Calculated properties

compound & symmetry & case & method & calculated lowest direct bandgap [eV] & observed \\
\hline
strontium pyrotantalate & Cmc2$_1$ & (001) plane strained biaxially by +3% & DFT-PBEsol & 2.716 & unstrained Sr2Ta2O7 (Cmcm): band gap 4.6 eV \\
HgTa$_2$O$_6$ & P4$_2$/mnm & - & mBJ & 3.895 & - \\
Al6BAs7 & R3m & - & GW (G0W0@r2SCAN) & 1.247 & - \\
Pb7STe6 & C2/m & +1% biaxial strain in the (001) plane & sX-LDA & 0.852 & - \\